Sn4Se3S (space group Pm) (start: r²SCAN) was studied in GW (G₀W₀@r2SCAN), where its calculated band gap equals 1.4 eV. Measurements on Sn4Se3S (alloy, Pnma) find a band gap of 0.94 eV (300 K). Within HSE, As4Se3 (space group Pnma) is found to have a calculated band gap of 2.0 eV. BaSeF6 (space group R-3m) was studied in HSE, where its calculated band gap equals 5.4 eV. Within HSE06+D3, HgGeSb2 (space group I-42d) is found to have a calculated band gap of 0.0 eV. Within r²SCAN, Be2AgPd3 (space group P4/mmm) is found to have a calculated band gap of 0.0 eV. Within evGW0, wolframite-type MgMoO4 (space group P2/c) is found to have a calculated band gap of 4.8 eV. Experiment gives MgMoO4 (C2/m) a band gap of 4.97 eV (single crystal, optical absorption edge). YbO (space group Fm-3m) (no spin) was studied in r2SCAN0, where its calculated band gap equals 1.7 eV. In experiments on YbO (Fm-3m), the band gap is 0.25 eV (film, optical absorption). 6H-ZnBa3Sb2O9 was studied in DD-r2SCANH with spin-orbit coupling, where its calculated band gap equals 5.4 eV. Li2TeS3 (space group P2_1/c) was studied in r2SCAN+rVV10, where its calculated band gap equals 1.2 eV. When it is measured, the band gap is 1.95 eV (powder, diffuse reflectance). Ni15Fe4Si (space group P4/mmm) was studied in r²SCAN, where its calculated band gap equals 0.0 eV. In3Sr (space group P6_3/mmc) was studied in GGA-PBEsol, where its calculated band gap equals 0.0 eV. FeCo3Ni3 (space group R3) was studied in r²SCAN, where its calculated band gap equals 0.0 eV. Within HSE, In2Ag2Te3S (space group C2) is found to have a calculated band gap of 1.0 eV. Ba24Ge7O40P (space group I-4m2) was studied in r2SCANh, where its calculated band gap equals 0.0 eV. TaScMg2O6 (space group R3) was studied in HSE, where its calculated band gap equals 6.1 eV. Hf2ZrN4 (space group Cmcm) was studied in HSE, where its calculated band gap equals 0.8 eV. Within HSE06+D3, tetragonal ZrOS (space group P4/nmm) is found to have a calculated band gap of 1.5 eV. Ga3PtY (space group Pnma) was studied in r²SCAN, where its calculated band gap equals 0.0 eV. Within G0W0 with spin-orbit coupling, CaTeO3 (space group Pca21) is found to have a calculated band gap of 5.8 eV. Zr4Sc2MgO12 (space group P-1) was studied in HSE, where its calculated band gap equals 5.6 eV. Within HSE, SrZnC2O6 (space group R-3) is found to have a calculated band gap of 6.1 eV. Within HSE, 2H-copper(I) gallium oxide (space group P6_3/mmc) is found to have a calculated band gap of 2.5 eV. When CuGaO2 (phase not stated) is measured, the optical gap is 3.6 eV (direct absorption edge, at F and L points). Ge2SiS6 (space group Ibam) was studied in G0W0 with spin-orbit coupling, where its calculated band gap equals 3.3 eV. Within HSE, GaInTe3 (space group Cc) is found to have a calculated band gap of 1.5 eV. Within GW (G₀W₀@r2SCAN), SnGe2O6 (space group C2/c) (start: r²SCAN) is found to have a calculated band gap of 5.2 eV. Within r2SCAN+D4, trizirconium tetranitride (space group Pnma) is found to have a calculated band gap of 1.4 eV. Experiment gives it a band gap of 1.8 eV (optical absorption). Al2InSb3 (space group Cc) was studied in HSE, where its calculated band gap equals 1.6 eV. Zn4NiCe (space group P-6m2) was studied in r²SCAN, where its calculated band gap equals 0.0 eV. Al31GaC16Se8S8 (space group P1) was studied in r2SCANh, where its calculated band gap equals 2.4 eV. SbB31N32 (space group Imm2) was studied in HSE06+D3, where its calculated band gap equals 1.6 eV. lithium zinc orthogermanate (space group Pc) (start: r²SCAN) was studied in GW (G₀W₀@r2SCAN), where its calculated band gap equals 6.2 eV. CdCu2GeTe2Se2 (space group Fmm2) was studied in HSE, where its calculated band gap equals 0.6 eV.